DFT results

r²SCAN run on Ti₅Be₂B₈ (#10) finished: atomic volume = 8.9 Å^3/atom
r²SCAN run on Sn2Ta2O7 (Fd-3m) finished: atomic volume = 13.7 Å^3/atom; vs measured: volume 13.08 Å³/atom (diffraction)
r²SCAN run on Co₃Mn₁₀N₁₃ (#160) finished: atomic volume = 9.3 Å^3/atom
r²SCAN run on OsIr (Pmma) finished: atomic volume = 14.1 Å^3/atom